Calculated properties

orthorhombic lithium manganese fluoride LiMnF3 (Pccn) / DFT-PBE / volume per atom 11.8 A^3/atom
tetragonal barium titanium tin oxide Ba2TiSnO6 (P4/mmm), uniaxial ε_[110] = +4.5%, ε⊥ = 0 / DFT-HSE06 / calculated band-gap energy 2.97 eV
monoclinic Zr5C2N3 (C2/m), +1.5% uniaxial strain parallel to [100] / DFT-PBEsol / calculated band-gap energy 0.00 eV
PbCdS2 (I4/mcm), at 1.5 GPa / PW91 (remark: doubtful: the gap is so narrow that the bands may be crossed or inverted) / calculated band-gap energy 0.07 eV
monoclinic ordered Mg0.5Zn0.5O (C2/m) / DFT-PBE / calculated minimum vertical band gap 2.464 eV [lab value: Mg0.5Zn0.5O (alloy, P63mc): band gap = 4.5 eV (film)]
orthorhombic Zn3PAs (Cmme) / DFT-PBE / a 8.014 Å / lattice parameter b 8.398 Å / length of lattice vector c 5.897 Å / ρ_calc 5.054 g/cm3 / avg. NN distance rNN 2.492 Å
paratellurite (tellurium dioxide) / HSE06@PBE / calculated band-gap energy 3.86 eV [lab value: optical gap = 3.75 eV (α)]
orthorhombic ordered Zr0.5Ti0.5Ge (Amm2), +1.5% uniaxial strain parallel to [100] / DFT-PBE / a 7.664 Å / lattice parameter b 3.838 Å / length of lattice vector c 4.856 Å / ρ_calc 6.611 g/cm3 / avg. NN distance rNN 2.679 Å / shortest Ge–neighbor distance in the first coordination shell 2.643 Å
TaNbN (P3m1) / PET-OMAD-S (machine-learned potential) / isotropic shear modulus μ (Hill approximation) 89.40 GPa / Hill-averaged Young's modulus 239.2 GPa / c11 380.5 GPa / c12 151.3 GPa / c13 188.2 GPa / c33 396.1 GPa
monoclinic CdZn3S3Se (Cm), biaxially strained by +1.6% in the (001) plane / DFT-PBE / hole effective mass (harmonic mean over directions) 0.354 mₑ / energy relative to the unstrained structure 3.230 meV atom⁻¹ / average in-plane normal stress (+ tensile, − compressive) 1.426 GPa
Zn4P2S (P4/mmm) / DFT-r2SCAN (remark: doubtful: it includes the strain energy of another functional's geometry) / formation enthalpy -0.04 eV/atom
orthorhombic ordered Ga0.5Al0.5P (Pmc21) / PBE+D3 / volume per atom 20.5 A^3/atom
trigonal aluminum gallium phosphide Al5GaP6 (P31m), biaxially strained by +0.8% in the (0001) plane / GFN1-xTB (tight binding) / energy relative to the unstrained structure 1.282 meV atom⁻¹ / average in-plane normal stress (+ tensile, − compressive) 1.138 GPa
trigonal BaGeCO (P3m1) / DFT-HSE06 / calculated band-gap energy 1.43 eV
double perovskite Ba2AgO6I / DFT-PBEsol / volume per atom 14.9 A^3/atom
B20 CoSi (P213), +2.4% biaxial strain in the (111) plane / GFN1-xTB (tight binding) (remark: without LO-TO splitting) / highest phonon wavenumber at q = 0 (without LO–TO splitting) 401 1/cm [lab value: unstrained CoSi (P213): highest zone-centre phonon = 420 cm⁻¹ (single crystal, infrared reflectivity)]
Ba2YTaO6 (P4/mmm), +1% uniaxial strain along [110] / DFT-PBEsol / strain averaged over the two transverse directions -0.183 %
tetragonal PdNi6Al intermetallic (P4/mmm), biaxially strained by +0.8% in the (001) plane / DFT-PBEsol / volume per atom 11.3 A^3/atom
Mg2AsBr (R3m) / DFT (LDA) (remark: without LO-TO splitting) / highest phonon wavenumber at q = 0 (without LO–TO splitting) 336 1/cm
monoclinic Sn2Pb3SSe4 (Cm) / DFT-PBEsol / volume per atom 27.1 A^3/atom
Mn2BiVO6 (Cmcm) / DFT-r2SCAN / maximum local spin moment 4.470 μB
tetragonal barium manganese molybdenum oxide Ba2MnMoO6 (P4/mmm) / DFT-PBEsol / ρ_calc 6.826 g/cm3 / avg. NN distance rNN 2.126 Å / a 3.994 Å / length of lattice vector c 7.954 Å / average distance from the Mn site to its 6 nearest neighbors 2.010 Å
rhombohedral HgCdSTe (R3m) / DFT-r2SCAN / calculated band-gap energy 0.00 eV
rhombohedral BAlSb2 (R3m) / PET-OMAD-S (machine-learned potential) / bulk modulus 65 GPa
hexagonal BeHg2SiC2 (P-6m2) / rev-vdW-DF2 / density of states within about 0.2 eV of the Fermi energy 0.360 states/eV per atom
Cd2SSe (Pmn21), on the lattice of Sn2SSe / DFT-HSE06 / calculated band-gap energy 0.82 eV
trigonal Mg2Cd2Se3Te (P3m1) / DFT (LDA) (remark: without LO-TO splitting) / highest phonon wavenumber at q = 0 (without LO–TO splitting) 317 1/cm
hexagonal Dy2V12AlSn11 intermetallic (P-6m2) / DFT-PBE / a 5.488 Å / length of lattice vector c 18.48 Å
La (Fm-3m), at 8 GPa / MACE-MPA-0 (machine-learned potential) / isotropic shear modulus μ (Hill approximation) 21.48 GPa / Hill-averaged Young's modulus 58.11 GPa / c11 78.77 GPa / c12 59.38 GPa / c44 36.29 GPa [lab value: La (dhcp, P63/mmc) at ambient pressure: shear modulus = 14.9 GPa, Young's modulus = 38 GPa]
Si8C5Ge3 (Cm), +2.4% uniaxial strain along [001] / DFT-r2SCAN / volume per atom 13.8 A^3/atom
Y2Sc2InN5 (I4/mmm), +0.5% biaxial strain in the (001) plane / SevenNet-l3i5 (machine-learned potential) / energy relative to the unstrained structure 0.668 meV atom⁻¹ / average in-plane normal stress (+ tensile, − compressive) 1.596 GPa
Hf2TiVO8 (P2/m) / LAK / magnetic moment 0.08 μB/atom